Calculated properties

According to r²SCAN, Pt4AsTe3 [R-3m] has a heat of formation of -0.34 eV per atom.

According to r²SCAN, ThPd8 [I4/mmm] has a heat of formation of -0.49 eV per atom.

At the r²SCAN level, Nb4RuRh3Ge4 [P-43m] shows a heat of formation of -0.57 eV per atom.

At the r2SCAN+rVV10 level, YBi2Cu3O4Cl [P4mm] shows a heat of formation of -1.52 eV per atom.

According to r2SCAN+D4, Bi20Se3 [R-3m] has a heat of formation of -0.09 eV per atom.

According to r²SCAN, Al2Se3 (aluminium selenide) [Cc] has a heat of formation of -1.01 eV per atom. Measurements on Al2Se3 (Cc) find a formation enthalpy of -566.8 kJ/mol (powder, 298 K, tabulated standard enthalpy of formation).

At the r2SCAN+rVV10 level, Mg11(CN2)9(OH)2Cl2 [P-3m1] shows a heat of formation of -1.00 eV per atom.

According to r2SCAN+rVV10, AlTaMoO6 [P21/c] has a heat of formation of -2.83 eV per atom.

At the r²SCAN level, U5Ge3 [I4/mcm] shows a heat of formation of -0.27 eV per atom. Experiment gives U5Ge3 (P63/mcm) a formation enthalpy of -56.2 kcal/mol (298 K).

According to r²SCAN, CaTa2Ru3 [P4/mmm] has a heat of formation of -0.34 eV per atom.

According to r²SCAN, Hf3H2S2 [I41/acd] has a heat of formation of -0.96 eV per atom.

At the r²SCAN level, Ni6Cd2TlSn2 [R-3m] shows a heat of formation of -0.06 eV per atom.

According to r²SCAN, Y5Ni9Ga3 [P3m1] has a heat of formation of -0.42 eV per atom.

At the r2SCANh level, Sr24MnNbW6N32 [Cm] shows a heat of formation of -1.04 eV per atom.

At the r²SCAN level, Ba2HfS5 [P-1] shows a heat of formation of -1.92 eV per atom.

According to r2SCAN+rVV10, RbHf6Si6Sb4Te2 [I4/mmm] has a heat of formation of -0.68 eV per atom.